Computed values

According to PET-OMat-S (machine-learned potential), Ag2GeSTe2 [P3m1, No. 156] has a volume per atom of 23.2 Å^3/atom. According to SevenNet-l3i5 (machine-learned potential), La3Y2Ta2O12 [Cm, No. 8] has a G_Hill of 54.75 GPa, a Hill-averaged Young's modulus of 145.2 GPa, a largest normal-mode wavenumber at the simulation cell's Brillouin-zone center of 746.5 1/cm, a mixing energy relative to La5Ta2O12 and Y5Ta2O12 in the C2/m structure of 17.64 meV atom⁻¹, a ν (Hill average) of 0.326 and a polycrystalline longitudinal sound velocity of 5.623 km/s. According to r²SCAN, La4Cd3Ga [R-3m, No. 166] has a min. optical phonon freq. at Γ (imag. as negative) of 47.36 1/cm. At the PBEsol level, Cu2As [P4/nmm, No. 129] (remark: without LO-TO splitting) shows a maximum zone-center phonon frequency (no LO-TO splitting) of 234 1/cm. According to r²SCAN, CuAg [Pmmn] has a ΔHf of 0.14 eV per atom. According to PBEsol, SrSiN2 [I-42d, No. 122] has an elastic modulus C13 of 106.9 GPa, an elastic modulus C33 of 140.9 GPa, an elastic modulus C44 of 92.90 GPa, a ν (Hill average) of 0.279, a polycrystalline longitudinal sound velocity of 7.179 km/s and a transverse wave speed cT in a polycrystalline solid of 3.973 km/s. According to HSE06, ZnIn6SiN8 [P-42m, No. 111] has a computed direct band gap of 0.947 eV. At the HSE06 level, ZrRuPdGa [F-43m, No. 216] shows a volume per atom of 15.8 Å^3/atom. According to HSE06, BaAuGa2Si [I4mm, No. 107] has a computed band gap of 0.00 eV. At the vdW-DF2 level, ordered Sc0.5Al0.5N [P-4m2, No. 115] (8 GPa) shows a volume per atom of 12.6 Å^3/atom. At the B1WC level, Sn2Sb2Te5 [Cm, No. 8] shows a volume per atom of 32.0 Å^3/atom. According to PET-OMat-S (machine-learned potential), MgWPt2 [P4/mmm] has a volume per atom of 15.7 Å^3/atom. At the LDA level, Li2YAlO4 [I-42m, No. 121] shows a volume per atom of 9.9 Å^3/atom. At the SCAN level, Mn2CrSn [F-43m, No. 216] shows a computed band gap of 0.00 eV. According to PBEsol, TiTa4 [R-3m, No. 166] (under biaxial strain of -2.4% in the (0001) plane) (remark: without LO-TO splitting) has a maximum zone-center phonon frequency (no LO-TO splitting) of 197 1/cm. According to PBEsol, Zr2RuIn [P4/mmm, No. 123] has a near-Fermi-level density of states (DOS, window half-width ≈ 0.2 eV) of 0.800 states/eV per atom. According to PET-MAD-S 1.6 (machine-learned potential), Sr6STeSe4 [C2/m, No. 12] has a G_Hill of 28.64 GPa, a Hill-averaged Young's modulus of 70.52 GPa, a ν (Hill average) of 0.231, a polycrystalline longitudinal sound velocity of 4.302 km/s, a transverse wave speed cT in a polycrystalline solid of 2.544 km/s and a Debye temperature ΘD from the average sound velocity of 266.2 K. At the PBEsol level, FeSn2 [Fmmm] shows an a of 5.248 Å, a b of 9.097 Å, a lattice parameter c of 9.115 Å, a density of 8.952 g/cm^3 and an average nearest-neighbor distance ⟨dNN⟩ of 2.705 Å. According to PBEsol, IrWO5 [I4mm, No. 107] has a computed band gap of 0.00 eV. According to PBEsol, PdRhCo3 [Cmmm, No. 65] has a near-Fermi-level density of states (DOS, window half-width ≈ 0.4 eV) of 1.271 states/eV per atom, a spin polarisation in the vicinity of the Fermi level of -36.05 %, a G_Hill of 107.6 GPa, a Hill-averaged Young's modulus of 279.6 GPa, a largest normal-mode wavenumber at the simulation cell's Brillouin-zone center of 262.6 1/cm and a largest local spin magnetic moment μ_spin of 1.836 Bohr magnetons. According to PBEsol+D3(BJ), Rb2HOBr [P21/m, No. 11] (under uniaxial strain of +0.5% in the [001] direction) has a computed band gap of 3.36 eV. According to HSE06, Ba2PdSe [R-3m, No. 166] has a computed direct band gap of 1.184 eV. At the optPBE-vdW level, Cu2HgSnTe2Se2 [Fmm2, No. 42] shows a volume per atom of 28.9 Å^3/atom. At the r²SCAN level, PdPtH6 [R-3, No. 148] (under biaxial strain of +1.6% in the (10-10) plane) shows a lattice parameter c of 11.71 Å, a density of 7.329 g/cm^3, an average nearest-neighbor distance ⟨dNN⟩ of 1.682 Å, a shortest Pd nearest-neighbour distance of 1.719 Å, a largest Pd–ligand distance in the first coordination shell of 1.727 Å and a (10-10) out-of-plane strain of -1.100 %. In experiments on Ta2Se (P4/nmm), the band gap is 0 eV (a metal, no gap). At the SCAN+rVV10 level, Ta2Se [P4/nmm, No. 129] shows a computed band gap of 0.00 eV. According to PBEsol, RbLiHgSe2 [I-4m2] has an average electron effective mass of 0.11 m_e. According to r²SCAN, LaAlSe2 [Pmn21, No. 31] has a computed band gap of 1.37 eV. According to PBEsol, Pb4CdSTe4 [R3m, No. 160] has an a of 4.420 Å, a lattice parameter c of 53.86 Å, a density of 8.109 g/cm^3 and an average nearest-neighbor distance ⟨dNN⟩ of 3.078 Å. According to HSE06, ZrZnCoAl [F-43m] has a volume per atom of 14.7 Å^3/atom. According to LDA (VWN), SrBaPCl [P3m1, No. 156] has a computed band gap of 1.34 eV. According to MACE-MPA-0 (machine-learned potential), Ti4PAsBiSb [P2/m, No. 10] has a min. optical phonon freq. at Γ (imag. as negative) of 60.73 1/cm. According to r²SCAN+D3(BJ)-ATM, As2CuO4 [P4/ncc, No. 130] (remark: not the ground state; doubtful: it includes the strain energy of another functional's geometry) has a ΔHf of -1.07 eV per atom.